| Compound | Space group | System | observed | Functional | Remark | Result |
|---|---|---|---|---|---|---|
| BaCu2Si | R-3m | - | - | HSE06 | - | Debye temperature from elastic wave velocities 267.9 K |
| SrLa2S2F4 | No. 139 | - | - | r2SCAN+rVV10 | - | average electron effective mass 0.56 m_e |
| Ba4SbI5 | No. 12 | - | - | r2SCAN | doubtful: differences from other cells or methods may come from unequal k-meshes, smearings or other settings | mean electronic dielectric constant ε_∞ 3.903 |
| AgHg2InSe4 | No. 121 | - | - | PBEsol | - | G_Hill 14.42 GPa; aggregate Young's modulus Y (VRH) 39.65 GPa; elastic constant C11 63.58 GPa; elastic constant C12 47.67 GPa; elastic constant C13 47.43 GPa; elastic constant C33 62.92 GPa |
| Nb2S | No. 129 | uniaxially strained by +3% along [110], zero transverse strain | - | GFN1-xTB (tight binding) | doubtful: it relaxed to a cell whose proportions differ from the given one's by over 8% | lowest Γ-point phonon frequency excluding acoustic modes (imaginary reported as negative) -43.82 cm^-1 |
| O1-nickel dioxide | No. 164 | shear strain of +1.2% between the [1-100] and [0001] directions | - | HSE06+D3 | without LO-TO splitting | highest phonon wavenumber at q = 0 (without LO–TO splitting) 711 cm^-1 |
| Rb3NaAuICl2 | No. 6 | shear strain of +1.5% between the [100] and [010] directions | - | PBEsol | - | lowest Γ-point phonon frequency excluding acoustic modes (imaginary reported as negative) 27.60 cm^-1 |
| InGa3SbAs3 | No. 6 | - | - | PBEsol | - | incompressibility 58 GPa |
| PtRh3 | No. 65 | - | - | r2SCAN | - | ΔH_f -0.01 eV atom⁻¹ |
| LiCd2AlSe4 | No. 82 | at 2 GPa | - | HSE06 | - | calculated minimum direct band gap 2.811 eV |
| Ta2TiMo3 | No. 123 | - | - | LDA+SOC | - | density of electronic states g(E) within roughly 0.2 eV on either side of the Fermi level 1.099 states/eV per atom |
| ScHfZr3 | Cm | - | - | rev-vdW-DF2 | - | density of electronic states g(E) within roughly 0.4 eV on either side of the Fermi level 1.410 states/eV per atom; excess enthalpy over a mechanical mixture of I4/m ScZr4 and I4/m ScHf4 -8.215 meV atom⁻¹ |
| cadmium diphosphide | No. 194 | - | CdP2 (P43212): highest zone-centre phonon = 465.7 cm⁻¹ (single crystal, infrared reflectance) | BEEF-vdW | without LO-TO splitting | highest phonon wavenumber at q = 0 (without LO–TO splitting) 511 cm^-1 |
| Zr3ScV4Ge4 | I4mm | - | - | PBEsol | - | volume 16.4 Å^3/atom |
| PtAgCu | I4mm | - | - | HSE06 | - | volume 14.8 Å^3/atom |
| Hf2Ag | No. 139 | - | - | LAK | - | volume 21.5 Å^3/atom |
| Mg5ZnTeS2Se3 | No. 1 | - | - | AM05 | - | ΔH_f -1.07 eV atom⁻¹ |
| Rb2LiIrBr6 | No. 164 | +1.2% (11-20) biaxial strain | - | r2SCAN | - | relative change in the (11-20) interplanar spacing -0.448 % |
| LaY2Cu | No. 99 | - | - | r2SCAN+SOC | - | volume 28.7 Å^3/atom |
| Cs2MoOBr5 | No. 107 | -3% (001) biaxial strain | - | PBEsol | - | total magnetic moment per atom 0.11 μB per atom |
| RbY2TlSe4 | P-6m2 | - | - | MS2 | - | ΔH_f -1.67 eV atom⁻¹ |
| Re4S4Te3Se | No. 160 | +1% (0001) biaxial strain | - | rMS-RPBEl | - | volume 21.3 Å^3/atom |
| Pb2SeTe | R-3m | +3% biaxial strain in the (0001) plane | - | r2SCAN | - | a 4.629 Å; cell parameter along the c axis 42.62 Å; theoretical density 7.822 g/cc; average nearest-neighbour interatomic distance 3.192 Å; distance from tellurium to the closest atom in its first coordination shell 3.272 Å; largest Te–ligand distance in the first coordination shell 3.277 Å |
| diamond (carbon) | - | - | highest zone-centre phonon = 1332 cm⁻¹ (diamond, single crystal, Raman) | r2SCAN+rVV10 | without LO-TO splitting | highest phonon wavenumber at q = 0 (without LO–TO splitting) 1325 cm^-1 |
| CsO | Immm | - | volume = 26.11 Å³/atom (diffraction) | LDA | - | volume 23.9 Å^3/atom |
| ZrTa3SiGe3Te4 | Cm | - | - | HSE06+D3(BJ) | - | density of electronic states g(E) within roughly 0.4 eV on either side of the Fermi level 0.330 states/eV per atom; excess enthalpy over a mechanical mixture of I4mm ZrTa3Si4Te4 and I4mm ZrTa3Ge4Te4 1.359 meV atom⁻¹ |
| LN-type zinc metatitanate | - | -3% strain applied along the [0001] axis | - | r2SCAN+D3(BJ)-ATM | - | volume 10.0 Å^3/atom |
| CdMoN2 | No. 194 | - | - | HSE06 | - | lowest Γ-point phonon frequency excluding acoustic modes (imaginary reported as negative) 56.05 cm^-1 |
| CsNaMnTe2 | No. 119 | - | - | PET-OMat-S (machine-learned potential) | - | ω_max(Γ) of the simulation cell 229.7 cm^-1 |
| 10H-zinc sulfide | - | - | ZnS (phase not stated): electronic permittivity = 5.13 (single crystal, square of refractive index extrapolated to long wavelength, prism refraction), refractive index = 2.4 (at 532 nm); ZnS (wurtzite, P63mc): size of the birefringence = 0.004 (single crystal, at 1400 nm) | r2SCAN+D3(BJ)-ATM | - | lowest Γ-point phonon frequency excluding acoustic modes (imaginary reported as negative) 27.79 cm^-1; mean electronic dielectric constant ε_∞ 5.424; directionally averaged long-wavelength refractive index 2.329; optical anisotropy Δn (n_e − n_o) 0.005 |
| lead dioxide | No. 141 | +3% (100) biaxial strain | unstrained PbO2 (P42/mnm): volume = 13.88 Å³/atom (diffraction) | LDA | - | volume 15.7 Å^3/atom |
| HfTi2Ru3Fe3Ge3 | No. 44 | - | - | r2SCAN+rVV10 | - | hole effective mass (harmonic mean over directions) 0.233 m_e; excess enthalpy over a mechanical mixture of F-43m TiRuFeGe and F-43m HfRuFeGe 7.156 meV atom⁻¹ |